Within r2SCAN+SOC, Al5BiP3Sb (space group R3m, rhombohedral) is found to have a near-Fermi-level density of states (DOS, window half-width ≈ 0.2 eV) of 0.069 states/eV per atom.
Ti2Zr2BiSb (space group Cmcm) was studied in r²SCAN, where its density ρ equals 7.788 g/cm^3, its mean nearest-neighbour (NN) spacing equals 2.846 Å, its cell parameter a equals 5.847 Å, its unit-cell parameter b equals 15.18 Å, its cell length c equals 5.850 Å and its average distance between Bi and its 9 nearest neighbours equals 2.991 Å.
intermetallic V5Fe (space group Cmmm, orthorhombic) was studied in HSE (remark: without LO-TO splitting), where its top zone-centre optical mode equals 344 cm-1.
Within GGA-PBEsol, intermetallic WCu3 (space group Pm-3m, cubic) is found to have a net magnetization of 0.22 μB per atom.
Sb2Se2S (space group C2/m) was studied in LDA (VWN), where its computed E_gap equals 0.00 eV. In the lab, Sb2Se2S (alloy, Pnma) shows a band gap of 1.25 eV (nanostructure, optical absorption).
Within r²SCAN, AgCuAl4 (space group R-3m) is found to have a volume of 17.1 Å³ per atom.
indium bismuth tin sulfide (InBiSnS) (space group R3m, rhombohedral) was studied in PET-OMat-S (machine-learned potential), where its bulk modulus B equals 24 GPa.
Within PBEsol on HSE06 bands + spin-orbit coupling, calcium magnesium antimonide (CaMg2Sb2) (space group P-3m1, trigonal) is found to have a directionally averaged electron mobility at 300 K of 140.4 cm² V⁻¹ s⁻¹, an ab-plane electron mobility μe at T = 300 K of 180.7 cm² V⁻¹ s⁻¹, a μn (∥ c, T = 300 K) of 59.76 cm² V⁻¹ s⁻¹, an isotropically averaged hole mobility (T = 300 K) of 200.8 cm² V⁻¹ s⁻¹, a μh (⊥ c, 300 K) of 143.4 cm² V⁻¹ s⁻¹ and a μh,c (300 K) of 315.6 cm² V⁻¹ s⁻¹.
Within GGA-PBEsol, zinc-blende BeSe (space group F-43m) (+1% biaxial strain in the (001) plane) is found to have an ε(0) of 7.8.
intermetallic Ba3La (space group Fm-3m, cubic) was studied in HSE, where its computed E_gap equals 0.00 eV.
Within HSE, ordered In0.5Al0.25Ga0.25Se (space group C2, monoclinic) is found to have a highest Γ-point phonon frequency of the simulation cell of 383.7 cm-1.
AlBP2 (space group Pmn21) (+2.4% uniaxial strain along [001]) was studied in M11, where its computed E_gap equals 5.56 eV.
intermetallic HfNi2Ga (space group Fm-3m, cubic) was studied in GGA-PBEsol, where its volume equals 13.5 Å³ per atom. In the lab, HfNi2Ga (Fm-3m) shows a volume of 13.81 Å³/atom (diffraction).
tantalum tin selenide (TaSnSe2) (space group P-6m2, hexagonal) was studied in PET-MAD-S 1.6 (machine-learned potential), where its c44 equals 7.00 GPa and its Poisson's ratio (Voigt–Reuss–Hill average) equals 0.323.
Within MS-B86bl, MgZrO3 (space group R3c) is found to have a computed E_gap of 5.09 eV.
zinc tin selenide (ZnSnSe) (space group P3m1, trigonal) was studied in DFT-LDA, where its volume equals 21.3 Å³ per atom.
Within r²SCAN, Ge2BiGaTe5 (space group Cm) is found to have a volume of 32.0 Å³ per atom.
Within TM, HgOScSe (space group C2/m, monoclinic) is found to have an average electron effective mass of 1.09 m₀.
ordered PbGe0.25Sn0.75 (space group Cmm2, orthorhombic) (uniaxial strain ∥ [001]: +2.4%) was studied in r²SCAN, where its largest Pb–ligand distance in the first coordination shell equals 2.988 Å and its mean transverse strain ε_trans equals -0.843 %.
intermetallic Na2HgBi (space group Cmcm, orthorhombic) was studied in r²SCAN (remark: doubtful), where its near-Fermi-level density of states (DOS, window half-width ≈ 0.2 eV) equals 0.290 states/eV per atom.
Within PET-OMAD-S (machine-learned potential), SnGe2C (space group R3m) is found to have an E_form of 0.44 eV/atom.
Within r²SCAN, ordered ZrTe0.5Se0.5 (space group Imma, orthorhombic) is found to have a volume of 25.1 Å³ per atom.
palladium platinum silicide (PdPtSi2) (space group Pmc2_1, orthorhombic) was studied in r2SCAN+rVV10, where its near-Fermi-level density of states (DOS, window half-width ≈ 0.2 eV) equals 0.253 states/eV per atom.
ScAuPtZn (space group F-43m) was studied in GGA-PBEsol, where its near-Fermi-level density of states (DOS, window half-width ≈ 0.2 eV) equals 0.435 states/eV per atom, its Fermi velocity averaged over the Fermi surface equals 7.901 10⁵ m/s, its G_VRH equals 23.46 GPa, its Hill-averaged Young's modulus equals 66.78 GPa, its c11 equals 154.8 GPa and its c12 equals 141.2 GPa.
H4MgCdO4 (space group P1) was studied in r²SCAN, where its average distance between Mg and its 6 nearest neighbours equals 2.127 Å.
Within r²SCAN, intermetallic Cu5Al (space group Cmmm, orthorhombic) (keeping the Ni5Al lattice) is found to have a lowest Γ-point phonon frequency excluding acoustic modes (imaginary reported as negative) of 183.9 cm-1.
As2In6PSb3 (space group P3m1, trigonal) was studied in PET-MAD-S 1.6 (machine-learned potential), where its E_form equals -0.27 eV/atom.
B19 PdTi (+1.2% equibiaxial strain in (100)) was studied in r²SCAN, where its volume equals 15.6 Å³ per atom. Experimentally, unstrained PdTi (Pm-3m) has a volume of 16.08 Å³/atom (diffraction).
hafnium niobium telluride (Hf2NbTe2) (space group I4/mmm, tetragonal) was studied in optB88-vdW, where its E_form equals -0.62 eV/atom.
strontium magnesium bismuth antimonide (Sr2Mg4BiSb3) (space group Amm2, orthorhombic) was studied in Hartree-Fock, where its volume equals 32.8 Å³ per atom.
Tl3In2P3S3 (space group Pmm2) was studied in r²SCAN, where its E_form equals -0.19 eV/atom.
B3GaN2P2 (space group Imm2, orthorhombic) was studied in GFN1-xTB (tight binding), where its average electron effective mass equals 1.59 m₀.